Calculated properties

| crystal | space group | system | method | remark | result | measured |
|---|---|---|---|---|---|---|
| GaP | - | As$_\text{Ga}$, 1 of 16 replaced | EV93 | - | calculated largest energy gap near the Fermi level 0.883 eV; calculated HOMO-LUMO energy gap ΔE$_{HL}$ 0.883 eV | undoped GaP (zincblende, F-43m): band gap 2.25 eV (300 K) |
| alpha-MoO$_3$ | Pnma | Zr$_\text{Mo}$, 12.5% Zr doping | HSE | doubtful | calculated largest energy gap near the Fermi level 1.474 eV | undoped MoO3 (orthorhombic alpha-MoO3, Pnma): band gap 3.2 eV |
| Ga$_2$InP$_3$ | P2 | neutral O$_\text{i}$, periodic cell with 24 atoms | HSE | - | calculated largest energy gap near the Fermi level 2.028 eV; calculated HOMO-LUMO energy gap ΔE$_{HL}$ 2.028 eV | - |
| monoclinic GeKS₄Y | P2₁, #4 | - | HISS | - | calculated largest energy gap near the Fermi level 4.075 eV; calculated HOMO-LUMO energy gap ΔE$_{HL}$ 4.075 eV | band gap 3.15 eV |
| BiLuO$_6$Sr$_2$ | C2/m | - | HISS | - | calculated largest energy gap near the Fermi level 4.293 eV; calculated HOMO-LUMO energy gap ΔE$_{HL}$ 4.293 eV | - |
| Hf5S8Se2 | P3m1 | - | optB88-vdW | - | calculated largest energy gap near the Fermi level 0.621 eV; calculated HOMO-LUMO energy gap ΔE$_{HL}$ 0.621 eV | HfS1.6Se0.4 (alloy, P-3m1): band gap 1.73 eV (300 K, optical absorption edge) |
| Al$_3$As$_3$InSb | P3m1 | neutral Sb$_\text{As}$ (next to 4 Al), periodic cell with 32 atoms | r²SCAN | - | calculated largest energy gap near the Fermi level 0.890 eV; calculated HOMO-LUMO energy gap ΔE$_{HL}$ 0.890 eV | - |
| tetragonal O$_3$W | P4/ncc | - | LDA+U+SOC | - | calculated largest energy gap near the Fermi level 0.897 eV; calculated HOMO-LUMO energy gap ΔE$_{HL}$ 0.897 eV | O3W (P21/c): band gap 2.6 eV |